[PBE] orthorhombic PdFe2 (Immm): DOS within ~0.2 eV of E_F = 0.896 states/eV per atom, average Fermi velocity = 3.332 10⁵ m/s, DOS spin polarization near E_F = -67.59 %, highest spin moment of any atom = 2.733 μ_B
[PBE+D3] AlAs, (001) biaxial strain, ε = -2%: min. optical phonon freq. at Γ (imag. as negative) = 364.4 cm-1
[PBEsol] orthorhombic Pb2TiSnO6 (Pmm2): longest Pb–X distance (X = first-shell neighbor) = 2.874 Å
[HSE06@PBE] GaN (P63/mmc), at 10 GPa: calculated band gap = 3.08 eV; vs measured: GaN (adamantine) at ambient pressure: band gap = 3.4 eV (300 K)
[PBE] HfTiO4 (P21/c): formation enthalpy = -3.28 eV/atom; vs measured: HfTiO4 (orthorhombic alpha-PbO2 type, disordered, Pbcn): formation enthalpy = -2034 kJ/mol (powder, 298 K, oxide-melt solution calorimetry with tabulated oxide enthalpies)
[PBEsol] orthorhombic Cs2S3 (Cmc2_1): harmonic average of the effective mass of holes over crystal directions = 3.031 mₑ
[SCAN] rock-salt TiC (Fm-3m): cell volume per atom = 10.1 Å³/atom; vs measured: volume = 10.13 Å³/atom (diffraction)
[PBE] tetragonal SrHfBi2Sb4 (P4/mmm), 4 GPa (remark: doubtful: the k-mesh, or the interpolation on it, may be too coarse): density of states at the Fermi level = 0.735 states/eV per atom
[PBE] GeSe, sheet: electron affinity χ = 3.65 eV
[MACE-MPA-0 (machine-learned potential)] cubic SrZrO3 (Pm-3m), (111) biaxial strain, ε = +3%: cell volume per atom = 15.3 Å³/atom; vs measured: unstrained SrZrO3 (Pnma): volume = 13.79 Å³/atom (diffraction)
[GFN1-xTB (tight binding)] InP, (001) biaxial strain, ε = -1.5%: min. optical phonon freq. at Γ (imag. as negative) = 338.4 cm-1
[PBE0@PBE] GaP, [110] axis strained uniaxially by -1%: calculated band gap = 2.81 eV; vs measured: unstrained GaP (F-43m): band gap = 2.24 eV (300 K)
[GW (G0W0@PBE)] trigonal AlBN2 (P3m1), (0001) biaxial strain, ε = -3.6%: calculated band gap = 5.00 eV
[PBEsol] orthorhombic IrCo3 (Pmm2): unit-cell edge length a = 2.575 Å, b lattice parameter = 4.068 Å, c = 4.373 Å, D_calc = 13.38 g cm⁻³, mean NN distance = 2.490 Å
[PBEsol] hexagonal Sn3P4 (P6_3/m): cell volume per atom = 29.3 Å³/atom
[GFN1-xTB (tight binding)] 2H-WSe2 (P6_3/mmc), +1.6% uniaxial deformation along [1-100], cell otherwise fixed: min. optical phonon freq. at Γ (imag. as negative) = 21.23 cm-1